GGA-PBEsol run on C3PtSi3Sn [Pm] finished: volume per atom = 14 Å³/atom
AM05 run on ordered Ba1.5Ca0.5Mg [P4/mmm] finished: volume per atom = 44 Å³/atom
GGA-PBEsol run on AlC2NbTi2 [P63mc] finished: volume per atom = 13 Å³/atom
HSE run on As4Te3 [R-3m] finished: volume per atom = 26 Å³/atom
r²SCAN run on Cd7S4Se3 [Imm2] finished: volume per atom = 27 Å³/atom
MS0 run on Au2Ga2Zn [P-3m1] finished: volume per atom = 17 Å³/atom
GFN1-xTB (tight binding) run on ordered Ge0.75Si0.25 [P-6m2] finished: volume per atom = 24 Å³/atom
MACE-MPA-0 (machine-learned potential) run on As6GeHf4Pb [I-42m] finished: volume per atom = 20 Å³/atom
SevenNet-l3i5 (machine-learned potential) run on Ga3GeNi4 [P4/mmm] (remark: doubtful: it relaxed to a cell whose proportions differ from the given one's by over 8%) finished: volume per atom = 13 Å³/atom
r2SCAN+rVV10 run on ordered WNbS2Te0.5Se1.5 [Pm] finished: volume per atom = 21 Å³/atom
HSE run on ilmenite-type CuVO3 [R-3] finished: volume per atom = 10 Å³/atom
MACE-MPA-0 (machine-learned potential) run on ordered Hf0.5Zr0.5SnSe4 [I-4m2] finished: volume per atom = 28 Å³/atom
PET-OMat-S (machine-learned potential) run on Ag3CaSi2 [P6/mmm] finished: volume per atom = 20 Å³/atom
mBEEF run on Mg2YSi2 [P4/mmm], +1.6% biaxial strain in the (001) plane finished: volume per atom = 20 Å³/atom
GGA-PBEsol run on Ga7N3Sb4 [R3] finished: volume per atom = 19 Å³/atom
PET-OMat-S (machine-learned potential) run on Ga3Sc4Si5 [Cm] finished: volume per atom = 17 Å³/atom
rVV10 run on SnCl3 [C2/m], at 6 GPa (remark: doubtful: the cells may differ in a second way, such as a distortion that only some of them made, so their differences needn't come from the stated change) finished: volume per atom = 24 Å³/atom
PET-OMAD-S (machine-learned potential) run on MgCd2ZnSe4 [P-42m] finished: volume per atom = 26 Å³/atom
r2SCAN+rVV10 run on F6NiPd [R-3] finished: volume per atom = 11 Å³/atom
r²SCAN run on MoN3Sc [Cmcm] finished: volume per atom = 12 Å³/atom
SOGGA run on Bi3S6Sc [R-3] finished: volume per atom = 25 Å³/atom
TM run on Hf2RuRh [Fm-3m] finished: volume per atom = 17 Å³/atom
optPBE-vdW run on Pt2Se3Te [P3m1], -1% uniaxial strain along [1-100] finished: volume per atom = 23 Å³/atom
GGA-PBEsol run on AuAlSe2 [C2/c] finished: volume per atom = 22 Å³/atom
LAK run on Mo6AlSn [Pm-3] finished: volume per atom = 16 Å³/atom
MACE-MPA-0 (machine-learned potential) run on AcLi2NaP2 [P-3m1], -1.5% isotropic strain within the (0001) plane finished: volume per atom = 20 Å³/atom
r²SCAN run on Ca2La2Ru [P4/mmm] finished: volume per atom = 36 Å³/atom
WC run on Au [Fm-3m], +1.5% uniaxial strain along [111] (remark: doubtful: the k-mesh, or the interpolation on it, may be too coarse) finished: volume per atom = 17 Å³/atom; vs experiment: unstrained Au (Fm-3m): volume = 16.88 Å³/atom (293 K, diffraction)
HSE run on ordered Rb0.5Li0.5O3 [C2/m] finished: volume per atom = 15 Å³/atom
mBEEF run on LaAg2Au2 [Immm] finished: volume per atom = 22 Å³/atom
rVV10 run on S2Se4Sn2Zr [P3m1] finished: volume per atom = 26 Å³/atom
r2SCAN+D3(BJ)-ATM run on CaK2S4Ti [P2/m] finished: volume per atom = 23 Å³/atom